Computed values

[DFT-PBE] AlN, nanosheet, isotropic in-plane strain of +1.6% (remark: without LO-TO splitting): highest phonon wavenumber at q = 0 (without LO–TO splitting) = 795 1/cm
[DFT-PBEsol] rhombohedral C3Si3Sn2Zr2 (R3m, #160), keeping the Ti2Si3C3Sn2 lattice: N(E) within ~0.2 eV of EF = 0.264 states/eV per atom
[DFT-HSE06] trigonal AlGa3N5PSc2 (P3, #143): calculated minimum direct band gap = 3.453 eV
[DFT-r2SCAN] MgCu2-type Al2Lu: cell volume per atom = 19 Å3/atom
[r2SCAN+D4] cubic MgTe (F-43m, #216): cell volume per atom = 33 Å3/atom; vs experiment: MgTe (P63mc): volume = 33.00 Å³/atom (diffraction)
[PET-OMat-S (machine-learned potential)] Ru2IrNi (P3m1): E_f = 0.0 eV per atom
[MACE-MPA-0 (machine-learned potential)] cubic AgMoO3 (Pm-3m, #221): cell volume per atom = 13 Å3/atom
[GFN1-xTB (tight binding)] GeSi9 (R3m): calculated minimum direct band gap = 1.074 eV
[DFT-PBE] orthorhombic CHf2N (Pmmn, #59), -1.6% isotropic strain within the (100) plane: N(E) within ~0.2 eV of EF = 0.194 states/eV per atom, E(ε) − E(0) = 12.01 meV atom⁻¹, mean biaxial stress (tension positive) = -9.704 GPa
[DFT-HSE06] tetragonal K2NiO2 (I4/mmm, #139), -3% isotropic strain within the (001) plane: largest single-site spin moment (m_max) = 1.412 μ_B
[HSE06@PBE] Janus SSeSn (P3m1, #156), -0.75% isotropic strain within the (0001) plane: calculated band-gap energy = 1.4 eV; vs experiment: SSeSn (alloy, P-3m1): band gap = 1.59 eV (nanostructure, diffuse reflectance)
[DFT-PBEsol] orthorhombic Al2As3Ga (Imm2, #44), -3.6% axial strain along [100] at fixed cross-section (remark: doubtful): electron effective mass m* = 0.31 m_0
[WC] orthorhombic N4NbZr3 (Cmmm, #65), +3.38% [001]/[010] shear strain: N(E) within ~0.2 eV of EF = 0.377 states/eV per atom
[rev-vdW-DF2] rhombohedral Br2I2SnSr (R3m, #160): calculated band-gap energy = 2.0 eV
[PET-OMAD-S (machine-learned potential)] monoclinic As2LiO7Sc (C2, #5), -1.2% strain applied along the [100] axis: E(ε) − E(0) = 0.538 meV atom⁻¹, uniaxial stress (+ tensile, − compressive) = -1.118 GPa
[DFT (LDA)] rhombohedral Cd2IP (R3m, #160), -0.5% isotropic strain within the (0001) plane (remark: without LO-TO splitting): highest phonon wavenumber at q = 0 (without LO–TO splitting) = 304 1/cm
[PET-MAD-S 1.6 (machine-learned potential)] hexagonal SiSn (P6_3mc, #186): cell volume per atom = 27 Å3/atom
[GFN1-xTB (tight binding)] SnSi5C6 (P3m1), at 3 GPa: directionally averaged hole effective mass (harmonic mean) = 1.226 m_0
[GFN1-xTB (tight binding)] trigonal C4Ge4Si7Sn (P3m1, #156), -0.8% isotropic strain within the (0001) plane: N(E) within ~0.4 eV of EF = 0.099 states/eV per atom, E(ε) − E(0) = 1.481 meV atom⁻¹, mean biaxial stress (tension positive) = -1.627 GPa
[PET-MAD-S 1.6 (machine-learned potential)] tetragonal C4NbTa3 (I4/mmm, #139), -1.5% strain applied along the [100] axis: cell volume per atom = 11 Å3/atom
[PET-OMat-S (machine-learned potential)] orthorhombic Al2NiTi (Pmn2_1, #31): lowest optical phonon frequency at Γ (imaginary shown as negative) = 99.20 1/cm
[DFT-PBE] orthorhombic MoO4Sn (Cmmm, #65), +1.5% isotropic strain within the (001) plane: cell parameter a = 6.838 Å, cell parameter along the b axis = 6.858 Å, cell parameter along the c axis = 3.191 Å, volumetric mass density = 6.185 g cm⁻³, mean nearest-neighbour (NN) spacing = 2.059 Å, minimum first-shell coordination distance d_min of Sn = 2.100 Å
[DFT-PBEsol] trigonal Co6Ge3Si3Ti (P3m1, #156), -3% isotropic strain within the (0001) plane: N(E) within ~0.4 eV of EF = 0.716 states/eV per atom, spin polarization near EF = -0.66 %, largest single-site spin moment (m_max) = 0.162 μ_B, E(ε) − E(0) = 28.68 meV atom⁻¹, mean biaxial stress (tension positive) = -13.78 GPa
[PBE0@PBE] Al4TeSe2S, sheet, +2% uniaxial strain in its plane, at right angles to a shortest lattice vector (remark: doubtful): ionization potential (IP) = 6.1 eV